DFT results

V₂CuC (R3m), with the lattice vectors of V₂RhC by GGA-PBEsol => phonon-limited in-plane resistivity ρ_ab at 300 K 41.98 μΩ·cm, ρ_ph(300 K) along c 46.92 μΩ·cm, electron-phonon interaction constant lambda 0.631, electronic mean free path at T = 300 K 2.240 nm
ZrCu₂Ge (P6₃/mmc) by r²SCAN => phonon-limited in-plane resistivity ρ_ab at 300 K 26.29 μΩ·cm, ρ_ph(300 K) along c 36.51 μΩ·cm, electron-phonon interaction constant lambda 0.125, electronic mean free path at T = 300 K 19.17 nm
TiVNi (I4mm), on the lattice of TiNbNi by GGA-PBEsol => phonon-limited in-plane resistivity ρ_ab at 300 K 78.38 μΩ·cm, ρ_ph(300 K) along c 72.91 μΩ·cm, electron-phonon interaction constant lambda 0.721, electronic mean free path at T = 300 K 1.902 nm
bcc W, [111] axis strained uniaxially by -0.5% by GGA-PBEsol => phonon-limited in-plane resistivity ρ_ab at 300 K 5.079 μΩ·cm, ρ_ph(300 K) along c 5.044 μΩ·cm, electron-phonon interaction constant lambda 0.299, electronic mean free path at T = 300 K 17.39 nm; vs experimental value: unstrained W (Im-3m): electron–phonon coupling constant = 0.26 (femtosecond pump-probe reflectivity); unstrained W (bcc, Im-3m): resistivity = 5.6 μΩ cm, resistivity = 5.3 μΩ cm (296 K)
Sr₂Si₃Al (P6̄m2), with the lattice vectors of Sr₂Ga₃Al by GGA-PBEsol => phonon-limited in-plane resistivity ρ_ab at 300 K 37.19 μΩ·cm, ρ_ph(300 K) along c 124.0 μΩ·cm, electron-phonon interaction constant lambda 0.818, electronic mean free path at T = 300 K 3.727 nm
Sc₆Ga₂N (Fm3̄m), -0.5% biaxial strain parallel to (001) by r²SCAN => phonon-limited in-plane resistivity ρ_ab at 300 K 73.96 μΩ·cm, ρ_ph(300 K) along c 74.27 μΩ·cm, electron-phonon interaction constant lambda 0.457, electronic mean free path at T = 300 K 2.823 nm
Al (Fm3̄m), ε = -3.6% along [111], all other strain components zero by GGA-PBEsol => phonon-limited in-plane resistivity ρ_ab at 300 K 2.024 μΩ·cm, ρ_ph(300 K) along c 2.204 μΩ·cm, electron-phonon interaction constant lambda 0.365, electronic mean free path at T = 300 K 26.18 nm; vs experimental value: unstrained Al (Fm-3m): resistivity = 2.65 μΩ cm (293 K), resistivity = 2.8 μΩ cm (bulk value), electron–phonon coupling constant = 0.38 (by McMillan's formula, inverted McMillan formula from Tc and the Debye temperature)
MgGa₂ (P6̄2m) by GGA-PBEsol => phonon-limited in-plane resistivity ρ_ab at 300 K 16.96 μΩ·cm, ρ_ph(300 K) along c 14.45 μΩ·cm, electron-phonon interaction constant lambda 1.253, electronic mean free path at T = 300 K 4.748 nm